Computed values

r2SCAN gives GdAgOTe (P4/nmm, No. 129) an elastic stiffness coefficient c44 of 29.97 GPa, a maximum local spin moment of 6.926 μB, a Poisson's ratio (Voigt–Reuss–Hill average) of 0.289, a vL (polycrystal) of 3.899 km s⁻¹, a polycrystalline shear wave velocity of 2.126 km s⁻¹ and a θD from elastic constants of 256.6 K.
HSE06 gives FeB-type HfSi a mean atomic volume of 17.0 Å3/atom. Experiment gives HfSi (Pnma) a volume of 16.97 Å³/atom (diffraction).
HSE06 gives V2MnPd9 intermetallic (P4/mmm, No. 123) a mean atomic volume of 15.0 Å3/atom.
DD-r2SCANH predicts that BiMoN3 (bismuth molybdenum nitride) (Ama2, No. 40) has a computed smallest valence-to-conduction band gap at the same k-point of 1.787 eV and a median of the energy distribution of optical transitions of 4.361 eV.
PBEsol predicts that Pd6NiBi intermetallic (P4/mmm, No. 123) has an electronic DOS in a window of about ±0.2 eV centered on the Fermi energy of 1.432 states/eV per atom, a spin polarization ratio near the Fermi energy of -41.71 %, a G_Hill of 41.28 GPa, a VRH-averaged elastic modulus E of 114.7 GPa, an elastic stiffness coefficient c11 of 210.8 GPa and an elastic stiffness coefficient c12 of 154.4 GPa.
r2SCAN predicts that MgPb3S2SeTe (I4mm, No. 107) (+1.6% uniaxial strain along [110]) has an a of 6.036 Å, a unit-cell edge length c of 24.96 Å, a D_calc of 6.697 g cm⁻³, a nearest-neighbor distance averaged over all atoms of 2.772 Å, a shortest center-to-vertex distance in the Mg coordination polyhedron of 2.461 Å and a largest Mg–ligand distance in the first coordination shell of 2.580 Å.
HSE06 predicts that CuWO3F2 (P21/m, No. 11) (at 16 GPa) has a magnetic moment of 0.14 μB per atom.
PBEsol gives SrScAgTe3 (Cmcm) a formation energy from the elements of -1.10 eV/atom.
r2SCAN gives CaMg3Ge8O20 (Pm) a formation energy from the elements of -2.18 eV/atom.
r2SCAN predicts that Pb3SSe2 (P-3m1, No. 164) (-0.75% biaxial strain in the (0001) plane) has a mean atomic volume of 28.3 Å3/atom.
HSE06 predicts that half-Heusler TbPtBi (on the lattice of TbPtSb) has a computed band gap of 0.00 eV.
HSE06+BSE predicts that B8 MgTe (-1% uniaxial strain along [1-100]) has an index of refraction n at a wavelength of 589 nm accounting for electron-hole attraction of 3.386.